Calculated properties

1. MnTe₅ [P2/m]: r2SCAN magnetic moment 0.00 μB per atom
2. pyrochlore Lu2V2O7 [Fd-3m]: LDA+U magnetic moment 0.18 μB per atom; vs lab value: saturation moment per atom 0.169 μB (pyrochlore, 4.2 K)
3. MnSnN₂ [I4̄2d]: TASK (remark: not the ground state) magnetic moment 1.25 μB per atom
4. LiFeCl₆ [P1̄], in the LiRuCl₆ lattice: PBEsol magnetic moment 0.00 μB per atom
5. antiperovskite Mn₃HgN: PBEsol (remark: not the ground state) magnetic moment 1.42 μB per atom
6. CrPt5 [P4/mmm]: r2SCAN+rVV10 magnetic moment 0.37 μB per atom
7. HoCo₃B₂ [P6/mmm], +1.5% uniaxial strain parallel to [112̄0]: PBEsol+SOC (remark: doubtful: the cells may be in different spin or electronic states, so their differences needn't come from the stated change) magnetic moment 0.64 μB per atom; vs lab value: unstrained HoCo3B2 (P6/mmm): saturation moment per atom 1.627 μB (magnetization at 4.2 K up to 7 T)
8. Mo2Ru3Ni [P-6m2]: HSE06 magnetic moment 0.15 μB per atom
9. BaFe₂O₆ [P3̄1m]: MGGAC (remark: not the ground state) magnetic moment 0.67 μB per atom
10. Mn₃Fe₅ [R32]: r2SCAN+rVV10 magnetic moment 3.04 μB per atom
11. Co₃PtN [Pm3̄m], +1% (001) biaxial strain: LDA magnetic moment 1.02 μB per atom
12. TaNi2Al [Fm-3m], on the lattice of HfNi2Al: HISS magnetic moment 0.03 μB per atom